According to GW (G0W0@PBE), Mo1 O8 Ta2 [Cmm2, orthorhombic] has a strong-absorption edge at α = 10 × 10⁴ cm⁻¹ of 3.708 eV, an optical reflectivity at a wavelength of 589 nm of 16.76 %, a refractive index n (λ = 589 nm) of 2.386, an absorption index k at 589 nm of 0.000, a refractive index n (λ = 193 nm) of 2.102 and an absorption index k at 193 nm of 1.215. At the HSE06+D3(BJ) level, In3 Sc1 Se4 Te2 [Cm, monoclinic] shows a theoretical smallest direct gap of 0.506 eV. In experiments on unstrained V3Ge (A15, Pm-3n), the band gap is 0 eV (a metal, no gap). At the GGA-PBEsol level, A15 V3Ge [Pm-3n] (+2.25% shear strain between [001] and [110]) shows a theoretical energy gap of 0.0 eV. At the LAK level, Ge2 Sc2 Te7 [C2/m, monoclinic] shows a density of states within about 0.4 eV of the Fermi energy of 0.397 states/eV per atom. At the r²SCAN level, Ga2 P2 Sr1 [P63/mmc, hexagonal] shows a formation energy per atom of -0.8 eV atom⁻¹. Experimentally, C13H11Br2N2Sb (Cm) has a = 7.781, b = 16.546, c = 5.573 Å (single crystal, 120 K, single-crystal X-ray diffraction, on the paper's own axes). At the r²SCAN level, C13H11Br2N2Sb [Cm, monoclinic] (at 4 gigapascals) (remark: doubtful: two programs disagree under PBEsol) shows a b-axis lattice constant of 16.30 angstrom and a relative volume change of -21.46 %. At the HSE level, K1 O4 Se1 [P-1, triclinic] (+2.25% [100] uniaxial strain) shows a theoretical energy gap of 5.7 eV. According to PET-OMat-S (machine-learned potential), Ni2 Sc1 Ti1 [P4/mmm, tetragonal] has an average volume per atom of 15 Å³ per atom. According to optB88-vdW, Cu7 Ni1 [Fm-3m, cubic] (remark: doubtful: it includes the strain energy of another functional's geometry) has a formation energy per atom of 0.0 eV atom⁻¹. At the GGA-PBEsol level, C14H18Br2At2N2 [P-1, triclinic] (at 4.5 gigapascals) shows a theoretical smallest direct gap of 2.025 eV. According to DFT-LDA, ordered HgS0.5Te0.5 [Pmc21, orthorhombic] has an average volume per atom of 29 Å³ per atom. At the r²SCAN level, Co4 Ir2 Mo1 Ta1 [Amm2, orthorhombic] shows a polycrystalline P-wave velocity of 5.559 km s⁻¹, a polycrystalline shear wave velocity of 3.108 km s⁻¹ and a Debye temperature derived from elastic moduli of 439.8 K.